- LiCdBO3 (P-1): r2SCAN electrons per atom (filled shells, Cd 4d) 9.9, band centre from the valence band top (filled shells, Cd 4d) -6.37 eV, electrons per atom (filled shells, B 2p) 1.1, band centre from the valence band top (filled shells, B 2p) -4.19 eV, electrons per atom (filled shells, O 2p) 5.1, band centre from the valence band top (filled shells, O 2p) -2.62 eV
- Se3S2 (Cc, #9): r2SCAN+rVV10 electron mass (at 8° from the normal to the bc plane) 0.50 m_e, electron mass (at 8° from c) 2.0 m_e, electron mass (along b) 4.5 m_e
- Ti6InAl5 (Immm, #71): r2SCAN mean Bader charge (Ti) 0.78 e, mean Bader charge (In) -1.35 e, mean Bader charge (Al) -0.67 e
- Cs3(B12H12)Br (R-3m, #166): r2SCAN hole mass (in the ab plane) 2.5 m_e, hole mass (along c) 3.0 m_e
- Dy3Si3O10F (P21/c, #14): HSE06 (remark: 4f levels left out) calculated band gap 7.00 eV
- Ta2PtSe7 (C2/m, #12): HSE06 calculated band gap 0.00 eV
- PdSn4 (Ccce, #68): r2SCAN (remark: metallic, and in good metals electrons carry most of the heat) electronic thermal conductivity by Wiedemann Franz at 300 K (PBEsol) 32 W/(m K), bulk over shear modulus 2.46, longitudinal sound speed 3.52 km/s, transverse sound speed 1.81 km/s, mean sound speed 2.03 km/s, Debye temperature 209 K, minimum lattice thermal conductivity 0.48 W/(m K); vs experiment: Debye temperature 206 K (orthorhombic Ccca, single crystal, calorimetric, low-temperature specific heat)
- Ba4InReO8 (Cmmm): r2SCAN energy of formation -2.54 eV/atom
- Mg5Ga4Sn (P4/mmm, #123): r2SCAN width of hyperbolic range 0.00 eV, mean interband ε2 from 800 to 2500 nm 27
- LuCo4B4 (P42/nmc, #137): r2SCAN net moment 0.00 μB/atom
- Mg6In5Sb (P2/m, #10): r2SCAN (remark: metallic, and in good metals electrons carry most of the heat) bulk over shear modulus 3.07, longitudinal sound speed 3.64 km/s, transverse sound speed 1.74 km/s, mean sound speed 1.95 km/s, Debye temperature 205 K, minimum lattice thermal conductivity 0.49 W/(m K)
- LiLa(CO3)2 (C2/c, #15): r2SCAN electrons per atom (filled shells, O 2p) 4.7, band centre from the valence band top (filled shells, O 2p) -2.95 eV